DFT results

According to PBEsol on HSE06 bands + SOC, wurtzite SiC (+3.6% shear, axes [11-20] and [1-100]) has an isotropic average of the electron mobility at T = 300 K of 1699 cm2/V·s and a hole mobility μ_h at 300 K (averaged over directions) of 362.5 cm2/V·s. Experimentally, unstrained SiC (4H) has an electron mobility of 1000 cm²/(V s) (bulk mobility, upper value). Experimentally, unstrained SiC (6-layer polytype, P63mc) has a hole mobility of 90 cm²/(V s) (300 K, handbook's upper value for pure samples). According to PBEsol on HSE06 bands + SOC, AlInSc2N4 [Cm] has an isotropic average of the electron mobility at T = 300 K of 199.6 cm2/V·s and a hole mobility μ_h at 300 K (averaged over directions) of 94.38 cm2/V·s. According to PBEsol on HSE06 bands + SOC, ScAlN2 [Pmmn] has an isotropic average of the electron mobility at T = 300 K of 201.2 cm2/V·s, a μ_e along the stress axis at 300 K of 200.4 cm2/V·s, a mean electron mobility transverse to the applied stress at 300 K of 201.6 cm2/V·s, a hole mobility μ_h at 300 K (averaged over directions) of 152.1 cm2/V·s, a hole mobility along the stress direction at 300 K of 113.2 cm2/V·s and a μ_p (⊥ stress, avg., 300 K) of 171.5 cm2/V·s. At the PBEsol on HSE06 bands + SOC level, wurtzite AlAs [P6_3mc] shows an isotropic average of the electron mobility at T = 300 K of 229.3 cm2/V·s, a mobility of electrons within the basal plane at T = 300 K of 195.1 cm2/V·s, a c-axis electron mobility at 300 K of 297.8 cm2/V·s, a μ_e along the stress axis at 300 K of 297.8 cm2/V·s, a mean electron mobility transverse to the applied stress at 300 K of 195.1 cm2/V·s and a hole mobility μ_h at 300 K (averaged over directions) of 249.3 cm2/V·s. Experiment gives AlAs (cubic, F-43m) an electron mobility of 180 cm²/(V s) (300 K). Experiment gives AlAs (zincblende, F-43m) an electron mobility of 280 cm²/(V s) (300 K) and a hole mobility of 105 cm²/(V s). According to PBEsol on HSE06 bands + SOC, wurtzite AlN [P6_3mc] (+1.5% shear, axes [0001] and [1-100]) has an isotropic average of the electron mobility at T = 300 K of 838.4 cm2/V·s and a hole mobility μ_h at 300 K (averaged over directions) of 71.27 cm2/V·s. Experimentally, unstrained AlN (P63mc) has an electron mobility of 426 cm²/(V s) and a hole mobility of 14 cm²/(V s) (298 K). According to PBEsol on HSE06 bands + SOC, PtSr2Se [R-3m] has an isotropic average of the electron mobility at T = 300 K of 137.9 cm2/V·s, a mobility of electrons within the basal plane at T = 300 K of 148.9 cm2/V·s, a c-axis electron mobility at 300 K of 116.0 cm2/V·s, a hole mobility μ_h at 300 K (averaged over directions) of 51.76 cm2/V·s, a μ_h,ab (300 K) of 35.25 cm2/V·s and a hole mobility along the c axis at 300 K of 84.78 cm2/V·s. At the PBEsol on HSE06 bands + SOC level, wurtzite CdS [P6_3mc] (under an applied pressure of 3 GPa) shows an isotropic average of the electron mobility at T = 300 K of 407.9 cm2/V·s, a mobility of electrons within the basal plane at T = 300 K of 422.0 cm2/V·s, a c-axis electron mobility at 300 K of 379.6 cm2/V·s, a hole mobility μ_h at 300 K (averaged over directions) of 28.67 cm2/V·s, a μ_h,ab (300 K) of 31.98 cm2/V·s and a hole mobility along the c axis at 300 K of 22.06 cm2/V·s. Experiment gives CdS (P63mc) at ambient pressure an electron mobility of 0.03 m²/(V s), or 300 cm²/(V s) (300 K, drift mobility, intrinsic), an electron mobility of 265 cm²/(V s) (in the basal plane, 295 K, drift mobility, time of flight), an electron mobility of 250 cm²/(V s) (295 K) and a hole mobility of 15 cm²/(V s) (in the basal plane, 295 K, drift mobility, time of flight). Experiment gives CdS (hexagonal, P63mc) at ambient pressure a hole mobility of 50 cm²/(V s) (300 K, highest reported). Experiment gives CdS (wurtzite, P63mc) at ambient pressure a hole mobility of 50 cm²/(V s) (300 K). According to PBEsol on HSE06 bands + SOC, NbRhSn [F-43m] has an isotropic average of the electron mobility at T = 300 K of 713.8 cm2/V·s and a hole mobility μ_h at 300 K (averaged over directions) of 177.0 cm2/V·s. According to PBEsol on HSE06 bands + SOC, ordered Ga0.25Al0.75N [P3m1] has an isotropic average of the electron mobility at T = 300 K of 903.1 cm2/V·s, a mobility of electrons within the basal plane at T = 300 K of 1014 cm2/V·s, a c-axis electron mobility at 300 K of 681.8 cm2/V·s, a hole mobility μ_h at 300 K (averaged over directions) of 25.07 cm2/V·s, a μ_h,ab (300 K) of 37.43 cm2/V·s and a hole mobility along the c axis at 300 K of 0.365 cm2/V·s. Experimentally, Ga0.25Al0.75N (alloy, P63mc) has an electron mobility of 26 cm²/(V s) (film, doped, 5.6e+18 carriers per cm³, 295 K, Hall mobility, Hall effect), an electron mobility of 23.3 cm²/(V s) (film, 8.1e+18 carriers per cm³, n-type, Si-doped) and an electron mobility of 21.1 cm²/(V s) (film, 9.5e+18 carriers per cm³, n-type, Si-doped). At the PBEsol on HSE06 bands + SOC level, CsLiZnS2 [I-4m2] shows an isotropic average of the electron mobility at T = 300 K of 98.79 cm2/V·s, a mobility of electrons within the basal plane at T = 300 K of 109.1 cm2/V·s and a c-axis electron mobility at 300 K of 78.12 cm2/V·s. At the PBEsol on HSE06 bands + SOC level, YSH [P-6m2] shows an isotropic average of the electron mobility at T = 300 K of 265.0 cm2/V·s, a mobility of electrons within the basal plane at T = 300 K of 312.4 cm2/V·s, a c-axis electron mobility at 300 K of 170.1 cm2/V·s, a mean electron mobility in the plane of strain at 300 K of 241.3 cm2/V·s, an out-of-plane component of the electron mobility μ_n under in-plane strain (300 K) of 312.4 cm2/V·s and a hole mobility μ_h at 300 K (averaged over directions) of 314.4 cm2/V·s. At the PBEsol on HSE06 bands + SOC level, B3 MgTe (remark: doubtful) shows an isotropic average of the electron mobility at T = 300 K of 437.0 cm2/V·s, a μ_e along the stress axis at 300 K of 437.0 cm2/V·s, a mean electron mobility transverse to the applied stress at 300 K of 437.0 cm2/V·s, a hole mobility μ_h at 300 K (averaged over directions) of 30.88 cm2/V·s, a hole mobility along the stress direction at 300 K of 30.88 cm2/V·s and a μ_p (⊥ stress, avg., 300 K) of 30.88 cm2/V·s. At the PBEsol on HSE06 bands + SOC level, zinc-blende MgSe [F-43m] ((111) biaxial strain, ε = +1.2%) shows an isotropic average of the electron mobility at T = 300 K of 312.5 cm2/V·s, a mean electron mobility in the plane of strain at 300 K of 316.4 cm2/V·s, an out-of-plane component of the electron mobility μ_n under in-plane strain (300 K) of 304.7 cm2/V·s, a hole mobility μ_h at 300 K (averaged over directions) of 21.13 cm2/V·s, a mean mobility of holes parallel to the strained plane at 300 K of 11.80 cm2/V·s and a μ_h (300 K, perpendicular to the strained plane) of 39.79 cm2/V·s. According to PBEsol on HSE06 bands + SOC, SnZnP2 [P-4m2] ((001) biaxial strain, ε = +1%) has an isotropic average of the electron mobility at T = 300 K of 1233 cm2/V·s, a mean electron mobility in the plane of strain at 300 K of 1241 cm2/V·s, an out-of-plane component of the electron mobility μ_n under in-plane strain (300 K) of 1217 cm2/V·s, a hole mobility μ_h at 300 K (averaged over directions) of 180.3 cm2/V·s, a mean mobility of holes parallel to the strained plane at 300 K of 176.1 cm2/V·s and a μ_h (300 K, perpendicular to the strained plane) of 188.6 cm2/V·s. In experiments on unstrained SnZnP2 (I-42d), the hole mobility is 55 cm²/(V s) (295 K). At the PBEsol on HSE06 bands + SOC level, Ga2InP3 [P3m1] ((0001) biaxial strain, ε = -0.8%) shows an isotropic average of the electron mobility at T = 300 K of 2599 cm2/V·s, a mean electron mobility in the plane of strain at 300 K of 2592 cm2/V·s, an out-of-plane component of the electron mobility μ_n under in-plane strain (300 K) of 2612 cm2/V·s, a hole mobility μ_h at 300 K (averaged over directions) of 210.7 cm2/V·s, a mean mobility of holes parallel to the strained plane at 300 K of 281.6 cm2/V·s and a μ_h (300 K, perpendicular to the strained plane) of 69.04 cm2/V·s. According to PBEsol on HSE06 bands + SOC, CuPt-ordered In0.5Al0.5P (under an applied pressure of 2 GPa) has an isotropic average of the electron mobility at T = 300 K of 331.0 cm2/V·s, a mobility of electrons within the basal plane at T = 300 K of 304.5 cm2/V·s, a c-axis electron mobility at 300 K of 383.9 cm2/V·s, a hole mobility μ_h at 300 K (averaged over directions) of 184.3 cm2/V·s and a μ_h,ab (300 K) of 243.4 cm2/V·s. When In0.5Al0.5P (alloy, F-43m) is measured, the electron mobility is 400 cm²/(V s) (1e+17 carriers per cm³, 300 K, n-type, Se-doped). According to PBEsol on HSE06 bands + SOC, InGaAl2Sb4 [P-4m2] has an isotropic average of the electron mobility at T = 300 K of 2544 cm2/V·s, a mobility of electrons within the basal plane at T = 300 K of 2460 cm2/V·s, a c-axis electron mobility at 300 K of 2712 cm2/V·s, a hole mobility μ_h at 300 K (averaged over directions) of 519.9 cm2/V·s, a μ_h,ab (300 K) of 531.6 cm2/V·s and a hole mobility along the c axis at 300 K of 496.3 cm2/V·s. At the PBEsol on HSE06 bands + SOC level, 3R-MoSSe shows an isotropic average of the electron mobility at T = 300 K of 117.0 cm2/V·s, a mobility of electrons within the basal plane at T = 300 K of 118.8 cm2/V·s, a c-axis electron mobility at 300 K of 113.4 cm2/V·s, a mean electron mobility in the plane of strain at 300 K of 118.8 cm2/V·s, an out-of-plane component of the electron mobility μ_n under in-plane strain (300 K) of 113.4 cm2/V·s and a hole mobility μ_h at 300 K (averaged over directions) of 206.2 cm2/V·s. According to PBEsol on HSE06 bands + SOC, ordered AlP0.5Sb0.5 [P-4m2] ((110) biaxial strain, ε = -1%) has an isotropic average of the electron mobility at T = 300 K of 843.0 cm2/V·s, a mean electron mobility in the plane of strain at 300 K of 847.5 cm2/V·s, an out-of-plane component of the electron mobility μ_n under in-plane strain (300 K) of 834.0 cm2/V·s, a hole mobility μ_h at 300 K (averaged over directions) of 729.9 cm2/V·s and a μ_h (300 K, perpendicular to the strained plane) of 788.9 cm2/V·s. At the PBEsol on HSE06 bands + SOC level, PtHfSi [F-43m] (+2% [001] uniaxial strain) shows an isotropic average of the electron mobility at T = 300 K of 55.53 cm2/V·s, a μ_e along the stress axis at 300 K of 61.79 cm2/V·s, a mean electron mobility transverse to the applied stress at 300 K of 52.40 cm2/V·s, a hole mobility μ_h at 300 K (averaged over directions) of 163.7 cm2/V·s, a hole mobility along the stress direction at 300 K of 147.2 cm2/V·s and a μ_p (⊥ stress, avg., 300 K) of 172.0 cm2/V·s. At the PBEsol on HSE06 bands + SOC level, wurtzite ZnS [P6_3mc] shows an isotropic average of the electron mobility at T = 300 K of 434.0 cm2/V·s, a mobility of electrons within the basal plane at T = 300 K of 421.6 cm2/V·s, a c-axis electron mobility at 300 K of 458.9 cm2/V·s, a μ_e along the stress axis at 300 K of 421.6 cm2/V·s, a mean electron mobility transverse to the applied stress at 300 K of 440.2 cm2/V·s and a hole mobility μ_h at 300 K (averaged over directions) of 37.29 cm2/V·s. In experiments on ZnS (cubic, F-43m), the hole mobility is 0.001 m²/(V s) (298 K). In experiments on ZnS (phase not stated), the electron mobility is 0.0165 m²/(V s) (300 K, pure). In experiments on ZnS (wurtzite, P63mc), the electron mobility is 165 cm²/(V s) (along c, drift mobility). In experiments on ZnS (α, wurtzite, P63mc), the electron mobility is 165 cm²/(V s) (in the basal plane). At the PBEsol on HSE06 bands + SOC level, AlBN2 [Pm] (+1.5% biaxial strain in the (100) plane) shows an isotropic average of the electron mobility at T = 300 K of 119.1 cm2/V·s and a mean electron mobility in the plane of strain at 300 K of 136.2 cm2/V·s. At the PBEsol on HSE06 bands + SOC level, AlGaScN3 [I4mm] shows an isotropic average of the electron mobility at T = 300 K of 210.2 cm2/V·s, a mobility of electrons within the basal plane at T = 300 K of 314.6 cm2/V·s, a c-axis electron mobility at 300 K of 1.542 cm2/V·s, a μ_e along the stress axis at 300 K of 1.542 cm2/V·s, a mean electron mobility transverse to the applied stress at 300 K of 314.6 cm2/V·s and a hole mobility μ_h at 300 K (averaged over directions) of 158.6 cm2/V·s. At the PBEsol on HSE06 bands + SOC level, Mg2SeTe [R-3m] (-2.4% biaxial strain in the (0001) plane) shows an isotropic average of the electron mobility at T = 300 K of 200.3 cm2/V·s, a mean electron mobility in the plane of strain at 300 K of 198.7 cm2/V·s, an out-of-plane component of the electron mobility μ_n under in-plane strain (300 K) of 203.5 cm2/V·s, a hole mobility μ_h at 300 K (averaged over directions) of 75.10 cm2/V·s, a mean mobility of holes parallel to the strained plane at 300 K of 108.8 cm2/V·s and a μ_h (300 K, perpendicular to the strained plane) of 7.788 cm2/V·s. At the PBEsol on HSE06 bands + SOC level, ordered Mg0.5Zn0.5O [Pmn2_1] ((001) biaxial strain, ε = +1.6%) shows an isotropic average of the electron mobility at T = 300 K of 233.6 cm2/V·s, a mean electron mobility in the plane of strain at 300 K of 247.3 cm2/V·s and an out-of-plane component of the electron mobility μ_n under in-plane strain (300 K) of 206.3 cm2/V·s. At the PBEsol on HSE06 bands + SOC level, rutile GeO2 [P42/mnm] (+2% uniaxial strain along [001]) shows an isotropic average of the electron mobility at T = 300 K of 485.4 cm2/V·s, a μ_e along the stress axis at 300 K of 602.4 cm2/V·s and a mean electron mobility transverse to the applied stress at 300 K of 426.9 cm2/V·s. At the PBEsol on HSE06 bands + SOC level, GaSi2HS [P3m1] (remark: doubtful) shows an isotropic average of the electron mobility at T = 300 K of 437.4 cm2/V·s and a mobility of electrons within the basal plane at T = 300 K of 481.7 cm2/V·s. At the PBEsol on HSE06 bands + SOC level, ZrGeO4 [Cmmm] (-2.25% [100] uniaxial strain) shows an isotropic average of the electron mobility at T = 300 K of 175.9 cm2/V·s, a μ_e along the stress axis at 300 K of 175.2 cm2/V·s and a mean electron mobility transverse to the applied stress at 300 K of 176.3 cm2/V·s. According to PBEsol on HSE06 bands + SOC, ordered InSe0.5S0.5 [Cm] (+2% [010] uniaxial strain) has an isotropic average of the electron mobility at T = 300 K of 161.1 cm2/V·s, a μ_e along the stress axis at 300 K of 130.2 cm2/V·s, a mean electron mobility transverse to the applied stress at 300 K of 176.6 cm2/V·s, a hole mobility μ_h at 300 K (averaged over directions) of 111.3 cm2/V·s, a hole mobility along the stress direction at 300 K of 107.7 cm2/V·s and a μ_p (⊥ stress, avg., 300 K) of 113.1 cm2/V·s. At the PBEsol on HSE06 bands + SOC level, PbBaTe2 [R-3m] shows an isotropic average of the electron mobility at T = 300 K of 151.5 cm2/V·s, a mobility of electrons within the basal plane at T = 300 K of 191.6 cm2/V·s, a c-axis electron mobility at 300 K of 71.24 cm2/V·s, a hole mobility μ_h at 300 K (averaged over directions) of 25.35 cm2/V·s, a μ_h,ab (300 K) of 32.33 cm2/V·s and a hole mobility along the c axis at 300 K of 11.38 cm2/V·s. At the PBEsol on HSE06 bands + SOC level, AlInMgO4 [R3m] (-1% [0001] uniaxial strain) shows an isotropic average of the electron mobility at T = 300 K of 219.0 cm2/V·s, a μ_e along the stress axis at 300 K of 160.1 cm2/V·s and a mean electron mobility transverse to the applied stress at 300 K of 248.4 cm2/V·s. At the PBEsol on HSE06 bands + SOC level, ordered Li3As0.5P0.5 [P-6m2] shows an isotropic average of the electron mobility at T = 300 K of 237.2 cm2/V·s, a mobility of electrons within the basal plane at T = 300 K of 214.5 cm2/V·s, a c-axis electron mobility at 300 K of 282.6 cm2/V·s, a hole mobility μ_h at 300 K (averaged over directions) of 63.31 cm2/V·s, a μ_h,ab (300 K) of 84.55 cm2/V·s and a hole mobility along the c axis at 300 K of 20.83 cm2/V·s.